Calculated properties

Crystal & Symmetry & System & Functional & Remark & Result & lab value \\
\hline
In7Sn2 & P-31m, no. 162 & +0.8% (11-20) biaxial strain & PET-OMat-S (machine-learned potential) & - & strain energy -0.096 meV atom⁻¹; avg. in-plane stress (+ = tension) -0.041 GPa & - \\
BaSrZrS4 & P21/m, no. 11 & - & r2SCAN meta-GGA & without LO-TO splitting & highest optical phonon frequency at Γ 416 cm⁻¹ & - \\
triiron aluminide & Fm-3m, no. 225 & +1% (001) biaxial strain & DFT (PBEsol) & without LO-TO splitting & highest optical phonon frequency at Γ 366 cm⁻¹ & - \\
PtCu2Zn3 & P4/mmm & - & PET-MAD-S 1.6 (machine-learned potential) & - & polycrystalline shear modulus in the Voigt-Reuss-Hill approximation 37.69 GPa; Young's modulus (Voigt–Reuss–Hill average) 102.8 GPa; elastic stiffness c11 165.6 GPa; elastic stiffness c12 111.1 GPa; elastic stiffness c13 123.8 GPa; elastic stiffness c33 122.8 GPa & - \\
ordered CuGe2Sb2.5As0.5 & Cm, no. 8 & - & r2SCAN meta-GGA & - & lowest q = 0 optical phonon frequency ν_opt (minus sign if imaginary) 45.53 cm⁻¹ & - \\
WRu2Ni & P4/mmm, no. 123 & - & HSE06 hybrid DFT & without LO-TO splitting & highest optical phonon frequency at Γ 256 cm⁻¹ & - \\
ordered InAs0.4Sb0.6 & Imm2, no. 44 & -3% (001) biaxial strain & PET-OMat-S (machine-learned potential) & - & V/N 32.7 Å³/atom & - \\
Co2HfSi2 & I4/mmm & +0.75% biaxial strain in the (100) plane & r2SCAN+rVV10 & - & electronic density of states near the Fermi level (within about 0.2 eV) 0.417 states/eV per atom; strain energy 1.721 meV atom⁻¹; avg. in-plane stress (+ = tension) 2.839 GPa & - \\
SrMgAlNbO6 & F-43m & - & mBJ & doubtful & CBM effective mass 1.23 m_0 & - \\
CaMnCr4Se8 & F-43m, no. 216 & ε_[111] = +0.5%, uniaxial & DFT-LDA & - & maximum site-projected spin moment 4.652 Bohr magnetons & - \\
RbZn2BO3Cl2 & R32, no. 155 & P = 6 GPa & HSE06 hybrid DFT & - & calculated minimum direct energy gap 5.669 eV & - \\
MgIr3 & Imm2, no. 44 & -0.75% (001) biaxial strain & PET-OMat-S (machine-learned potential) & - & strain energy 2.506 meV atom⁻¹; avg. in-plane stress (+ = tension) -3.658 GPa & - \\
Pt2Te & P63/mmc, no. 194 & - & CHGNet 0.3.0 (machine-learned potential) & - & V/N 19.9 Å³/atom & - \\
ordered Mg0.25Zn0.75Se0.5Te0.5 & P3m1, no. 156 & - & r2SCAN meta-GGA & - & V/N 26.8 Å³/atom & - \\
Ba4SrAu2S7O & Cm, no. 8 & - & DFT (PBEsol) & - & aggregate shear-wave velocity VS 1.559 km/s; ΘD (elastic) 177.6 K & - \\
YLuO3 & Pnma, no. 62 & +4.5% (001) biaxial strain & DFT (PBEsol) & - & strain energy 43.05 meV atom⁻¹; avg. in-plane stress (+ = tension) 10.84 GPa & - \\
Ta2WB6 & R-3m, no. 166 & - & HISS & - & lowest q = 0 optical phonon frequency ν_opt (minus sign if imaginary) 107.4 cm⁻¹ & - \\
ordered Cd0.8Mg0.2S0.8Te0.2 & I-4m2, no. 119 & - & DFT (PBEsol) & without LO-TO splitting & highest optical phonon frequency at Γ 335 cm⁻¹ & - \\
GaAl2N3 & Imm2 & -2% biaxial strain in the (001) plane & DD-r2SCANH & - & calculated minimum direct energy gap 5.427 eV & GaAl2N3 (alloy, P63mc): band gap 4.87 eV (film, optical transmittance and reflectance) \\
zinc diphosphide & P-3m1, no. 164 & - & r2SCAN+rVV10 & without LO-TO splitting & highest optical phonon frequency at Γ 380 cm⁻¹ & - \\
L12 Ni3Pd & Pm-3m, no. 221 & - & EAM (force field) & - & bulk modulus K 157 GPa & - \\
NiAg4 & I4/m, no. 87 & - & r2SCAN meta-GGA & - & formation enthalpy 0.17 eV/atom & - \\
BaScSe2 & R-3m, no. 166 & - & DFT (PBEsol) & - & bulk modulus K 62 GPa & - \\
CaAgZnSi2 & I-4m2, no. 119 & - & mBEEF & - & electronic density of states near the Fermi level (within about 0.2 eV) 0.190 states/eV per atom & - \\